Computed values

Within PBEsol, NaAgTe₂O₇ [Imma] is found to have a calculated band gap of 0.00 eV.
Within vdW-DF, Si_Ga in Cu₂GaAlO₄ [P3̄m1] (1 out of 4) is found to have a calculated widest gap near the Fermi level of 0.876 eV and a calculated gap between filled and empty levels of 0.000 eV. Experiment gives undoped CuAl0.5Ga0.5O2 (alloy, R-3m) a band gap of 2.84 eV (optical absorption).
A (100) slab of Nb₃B₄ [Immm] (thickness t = 6.3 Å) was studied in r2SCAN+SOC, where its density of states within about 0.2 eV of the Fermi level equals 0.374 states/eV per atom.
A (100) slab of Co₃Ga₂Ge₂ [Immm] (thickness t = 9.7 Å) was studied in HSE06, where its work function equals 4.80 eV.
The (010) surface of SnSiGe2 [Pmc21] (7.1 Å film, hydrogen-capped) was studied in HSE06, where its calculated smallest direct gap equals 1.226 eV.
Within HSE06, CuIn3 [P21/m] is found to have a calculated band gap of 0.00 eV.
Within LDA, a (001) slab of NbNi₄ [Imma] (thickness t = 12.2 Å) is found to have a work function of 5.12 eV.
A (101) slab of PdNi₂Al₃ [P4/mmm] (thickness t = 11.1 Å) was studied in r2SCAN-L (remark: doubtful: it includes the strain energy of another functional's geometry), where its surface energy equals 1.96 J/m².
Bi_Sb in tetradymite-type Sb₂SeTe₂ (1 out of 14) was studied in B3PW91, where its calculated widest gap near the Fermi level equals 0.889 eV and its calculated gap between filled and empty levels equals 0.889 eV. Experiment gives undoped Sb2SeTe2 (R-3m) a band gap of 0.34 eV (296 K, optical transmission).
Within mTASK, P_Se in BeZnSeTe [R3m] (1 out of 7) (remark: doubtful) is found to have a calculated gap between filled and empty levels of 0.000 eV.
Au_Pd (12-fold site) in HfPd₅Al [P4/mmm] (1 out of 20) was studied in WC, where its density of states within about 0.4 eV of the Fermi level equals 0.164 states/eV per atom.
Hf12Ir3Pt [Fm-3] was studied in r2SCAN, where its density equals 15.83 g/cm³, its mean distance to the nearest neighbour equals 2.752 Å, its lattice constant a equals 10.69 Å, its mean distance from Pt to its 12 nearest neighbours equals 3.005 Å and its mean distance from Ir to its 12 nearest neighbours equals 2.983 Å.
A neutral Al vacancy (site 1 of 7) in Al7P5As2 [Cm] (42-atom cell) was studied in HSE06, where its calculated widest gap near the Fermi level equals 0.992 eV, its calculated gap between filled and empty levels equals 0.622 eV, its net spin moment of the cell equals 3 μB and its largest spin moment on one atom equals 0.384 μB.
Within LDA, In_Cd (site 5 of 6) in MgCd₆Se₃Te₄ [R3m] (1 out of 18) is found to have a calculated gap between filled and empty levels of 0.000 eV.
Within rVV10, a sheet of 1T-Ta2CS2 [P-3m1] (3 layers) is found to have a work function of 5.54 eV.
Sb_P in WZ indium(III) phosphide (doped with 5.56% antimony) was studied in DD-PBE0, where its calculated widest gap near the Fermi level equals 1.051 eV and its calculated gap between filled and empty levels equals 1.051 eV. Experiment gives InP (P63mc) a band gap of 1.42 eV (nanostructure, 300 K, photoluminescence).